When tetragonal Rb₂GeBr₂I₂ in I4/mmm ((001) in-plane biaxial strain of +2%, no out-of-plane cell relaxation) is calculated with r²SCAN, the calculated smallest direct gap is 1.494 eV.

We ran HSE12s on tetragonal MnPd₈ in I4/mmm (collinear AFM, moments changing sign from one (101) plane to the next) and found that its calculated band gap is 0.0 eV.

We ran r²SCAN on rhombohedral Zr₃NO in R-3 (under +2.25% shear between [1-100] and [0001]) and found that its density of states within about 0.2 eV of the Fermi level is 0.456 states/eV per atom, its energy relative to the unstrained cell is 2.488 meV/atom and its shear stress is 2.437 GPa.

When β-dichromium nitride in P-31m (-2.4% uniaxial deformation along [0001], cell otherwise fixed) is calculated with r²SCAN, the density of states within about 0.2 eV of the Fermi level is 0.954 states/eV per atom, the energy relative to the unstrained cell is 7.626 meV/atom and the uniaxial stress, positive in tension is -11.12 GPa.

We ran r²SCAN on orthorhombic Cu₂PbSe₂Te in Imm2 and found that its formation energy is -0.2 eV per atom.

When tetragonal Hg₄MnSe₄Te in I-4 is calculated with r²SCAN, the volume is 30 Å³ per atom.

We ran r²SCAN on orthorhombic tungsten dioxide (WO₂) in Pbcn and found that its density of states within about 0.4 eV of the Fermi level is 0.247 states/eV per atom.

When triclinic ordered FrBr₀.₂Cl₀.₂I₀.₆ in P-1 (P1 site ordering, fraction of unlike pairs = 42%) is calculated with PBEsol, the electron effective mass is 0.31 electron masses.

We ran rev-vdW-DF2 on Pd5Cu3 in P4/mmm and found that its density of states within about 0.2 eV of the Fermi level is 1.132 states/eV per atom.

When MnNi2In3 in P4/mmm (at 4.5 GPa) is calculated with PBEsol, the magnetic moment is 0.0 μB per atom.

When triclinic C₁₄H₁₂Cl₆Si₂ in P-1 is calculated with r²SCAN+D3(BJ), the volume is 13 Å³ per atom. In experiments on it, the volume is 13.78 Å³/atom (293 K, diffraction).

When cubic TiMnRhGe in F-43m is calculated with BEEF-vdW, the formation energy is -0.6 eV per atom.